First-principles data

C$_6$H$_4$F$_4$Br$_2$Bi$_2$ (P$\bar{1}$)
functional: LDA
atomic volume: 15.8 Å3/atom

Ag$_4$HgGe$_2$O$_7$ (Cc)
functional: PBEsol
atomic volume: 14.3 Å3/atom

vanadium chromium ruthenium nitride V$_2$CrRuN$_4$ (P3m1), -1.2% [1$\bar{1}$00] uniaxial strain
functional: r2SCAN
atomic volume: 8.7 Å3/atom

Na2YScTe4 (P2/m)
functional: B1WC
atomic volume: 29.4 Å3/atom

IrPd2 (I4/mmm), at 12 GPa
functional: revTPSS
atomic volume: 13.8 Å3/atom

NbGeO$_4$ (Cmmm), biaxial ε$_∥$ = +2%, (001) plane
functional: PBEsol
atomic volume: 10.8 Å3/atom

Mg5Zn2Se3Te4 (R3m)
functional: PET-OMAD-S (machine-learned potential)
atomic volume: 28.7 Å3/atom

silver calcium gallium telluride AgCa$_2$GaTe$_4$ (I$\bar{4}$2m)
functional: N12
atomic volume: 36.4 Å3/atom

Ga$_4$NAs$_3$ (Cm)
functional: GFN1-xTB (tight binding)
atomic volume: 20.8 Å3/atom

InB3NP3 (Pm), at 9 GPa
functional: r2SCAN
atomic volume: 12.4 Å3/atom

rhombohedral BiAlO$_3$, +2.4% [11$\bar{2}$0] uniaxial strain
functional: r2SCAN
atomic volume: 11.2 Å3/atom

Bi2CN2O2 (P-3m1)
functional: BEEF-vdW
atomic volume: 16.3 Å3/atom

manganese cobalt boride MnCoB$_2$ (Pmc2$_1$)
functional: SevenNet-l3i5 (machine-learned potential)
atomic volume: 7.9 Å3/atom

Zr8Cu2AsP (P4/m)
functional: SevenNet-l3i5 (machine-learned potential)
atomic volume: 19.3 Å3/atom

potassium lanthanum tin oxide KLaSn$_2$O$_6$ (I$\bar{4}$2m), biaxial ε$_∥$ = +1%, (001) plane
functional: MACE-MPA-0 (machine-learned potential)
atomic volume: 13.8 Å3/atom

In$_3$AlGaP$_2$As$_3$ (Pm), -1.6% [001] uniaxial strain
functional: PET-OMAD-S (machine-learned potential)
atomic volume: 24.7 Å3/atom

Pb4HgSeTe4 (I4/mmm)
functional: SCAN
atomic volume: 32.8 Å3/atom

barium lutetium selenide Ba$_3$Lu$_2$Se$_6$ (I4/mmm)
functional: PBEsol
atomic volume: 31.9 Å3/atom

ordered GeTe$_{0.75}$Se$_{0.25}$ (Pm$\bar{3}$m)
functional: HSE06
atomic volume: 25.5 Å3/atom

CsEuTe2 (P63/mmc), +1.2% uniaxial strain along [0001]
functional: PBEsol
atomic volume: 40.0 Å3/atom

InGa$_3$BP$_5$ (R3m)
functional: r2SCAN
atomic volume: 19.6 Å3/atom

intermetallic TaZnAl$_2$ (P4/mmm)
functional: WC
atomic volume: 15.1 Å3/atom

α-Ta2C (P-3m1), -1.5% biaxial strain in the (10-10) plane
functional: r2SCAN
atomic volume: 13.6 Å3/atom
lab value: unstrained Ta2C (P-3m1): volume = 13.77 Å³/atom (293 K, diffraction)

copper hafnium tantalum arsenide Cu$_6$Hf$_2$TaAs$_6$ (P$\bar{3}$1m), biaxial ε$_∥$ = -1.5%, (11$\bar{2}$0) plane
functional: r2SCAN
atomic volume: 16.4 Å3/atom